According to r²SCAN, MgHgZn2Se4 (#82) has a volume per atom of 25 A^3/atom.
As measured, Pd9Te4 (P21/c) has a volume of 17.66 Å³/atom (diffraction). At the r²SCAN level, telluropalladinite (Pd9Te4) shows a volume per atom of 18 A^3/atom.
At the r2SCAN+U level, MgCoPt6O12 (#47) shows a volume per atom of 11 A^3/atom.
At the r²SCAN level, TaGe (#62) shows a volume per atom of 17 A^3/atom.
At the HSE06 level, Mg3MoO6 (#148) shows a volume per atom of 11 A^3/atom.
According to r²SCAN, BiGa2S4 (#126) has a volume per atom of 25 A^3/atom.
According to HSE06+D3, HfGeO3 (#148) has a volume per atom of 15 A^3/atom.
According to r²SCAN, HfNiGa (P-62m) has a volume per atom of 15 A^3/atom.
At the r²SCAN level, La2Te (#62) shows a volume per atom of 36 A^3/atom.
According to r²SCAN, RbAg2PO4 (#121) has a volume per atom of 15 A^3/atom.
According to r2SCAN+U, FeTiSbO6 (#102) has a volume per atom of 11 A^3/atom.
At the r2SCAN+rVV10 level, Tm2SnTe (#141) shows a volume per atom of 28 A^3/atom.